Calculated properties

ordered Hf0.5Zr0.5N (P4/nmm) was studied in TPSS, where its average DOS within approximately ±0.2 eV of the Fermi level equals 0.310 states/eV per atom.

In the lab, Co (P63/mmc) shows an ordered moment of 1.71 μB (powder, for Co). Within DFT (LDA), Co (Fd-3m) is found to have an average DOS within approximately ±0.2 eV of the Fermi level of 1.454 states/eV per atom, a spin polarization around the Fermi energy of -65.19 % and a maximum local spin moment of 1.753 μB.

A sheet of MoVS4 (+1% uniaxial strain in its plane, at right angles to a shortest lattice vector) was studied in DFT (PBEsol), where its average DOS within approximately ±0.2 eV of the Fermi level equals 0.525 states/eV per atom, its strain energy per atom equals 0.885 meV per atom and its uniaxial stress (tension positive) equals 1.104 N/m.

Within revPBE, LaPd2Ge2 (I4/mmm) (+6.75% shear strain between [100] and [001]) is found to have an average DOS within approximately ±0.2 eV of the Fermi level of 0.548 states/eV per atom.